{"compound": "CrBrCl", "space_group": "C2/c", "method": "r2SCAN+U", "magnetic moment per atom [μB/atom]": 0.00}
{"compound": "orthorhombic TiYO₃", "experiment": "saturation moment per atom = 0.168 μB (orthorhombic GdFeO3-type perovskite, single crystal, 5 K, SQUID magnetometry)", "method": "HSE06+D3", "magnetic moment per atom [μB/atom]": 0.20}
{"compound": "KYS2", "space_group": "R-3m", "method": "r²SCAN", "magnetic moment per atom [μB/atom]": 0.00}
{"compound": "cerium ytterbium oxide (CeYb₄O₅)", "space_group": "I4/m", "method": "r²SCAN", "magnetic moment per atom [μB/atom]": 0.10}